Calculated properties

Q: What does r²SCAN+rVV10 give for lithium hydrosulfide (#129)?
A: The volume is 16.1 A^3/atom.
In the lab, LiSH (Ama2) shows a volume of 15.90 Å³/atom (diffraction).